First-principles data

GGA-PBEsol run on tetragonal TiZrPb2O6 [I4mm], -1.6% (001) biaxial strain finished: (001) out-of-plane strain = 2.865 %
GGA-PBEsol run on alpha-GeTe, -1.5% (0001) biaxial strain finished: unit-cell parameter a = 4.100 Å, c-axis length = 10.62 Å, density ρ = 6.454 g/cm³, avg. NN distance r_NN = 2.811 Å, minimum first-shell distance around Ge = 2.811 Å, maximum first-shell bond length around germanium = 3.113 Å [lab value: unstrained GeTe (R3m): a = 4.173, c = 10.691 Å (300 K, diffraction); unstrained GeTe (rhombohedral, low-temperature, R3m): density 6.29 g/cm³ (x-ray density)]
GGA-PBEsol run on trigonal Pr2O3 [P-3m1], uniaxially strained by +1.5% along [1-100] finished: unit-cell parameter a = 3.816 Å, c-axis length = 5.836 Å, density ρ = 7.527 g/cm³, avg. NN distance r_NN = 2.342 Å, minimum first-shell distance around Pr = 2.282 Å, maximum first-shell bond length around praseodymium = 2.660 Å [lab value: unstrained Pr2O3 (P-3m1): a = 3.854, c = 6.007 Å (powder X-ray diffraction); unstrained Pr2O3 (hexagonal, P-3m1): density 7.07 g/cm³]
LDA run on hexagonal Ni2Ge [P63/mmc] finished: average DOS within approximately ±0.2 eV of the Fermi level = 0.597 states/eV per atom
GGA-PBEsol run on monoclinic Ga3InPAs3 [Pm], uniaxially strained by -0.75% along [010] finished: unit-cell parameter a = 7.017 Å, b-axis length = 4.003 Å, c-axis length = 7.029 Å, density ρ = 5.176 g/cm³, avg. NN distance r_NN = 2.432 Å, minimum first-shell distance around In = 2.523 Å
GFN1-xTB (tight binding) run on rhombohedral B6N5P [R32], under 2 GPa pressure finished: theoretical band gap = 1.6 eV
rVV10 run on orthorhombic GaB2Sb2P [Amm2] finished: average DOS within approximately ±0.4 eV of the Fermi level = 0.298 states/eV per atom
GGA-PBEsol run on tetragonal Mo5B2Si [I4/mcm], under 15 GPa pressure finished: ΔV/V_0 = -4.607 %
GGA-PBEsol run on orthorhombic TaLaO4 finished: average volume per atom = 13 Å³/atom [lab value: volume 13.63 Å³/atom (diffraction)]
GGA-PBE run on LuCrO3 [R-3c] finished: average volume per atom = 11 Å³/atom
rigid-ion Morse (force field) run on monoclinic TiSi2O6 [C2], +1.5% biaxial (001) strain at constant perpendicular cell length (remark: without LO-TO splitting) finished: ω_max(Γ) = 1032 cm⁻¹
rev-vdW-DF2 run on tetragonal AlCuGeSe4 [I-4], +1% (100) biaxial strain finished: theoretical min. direct gap = 0.925 eV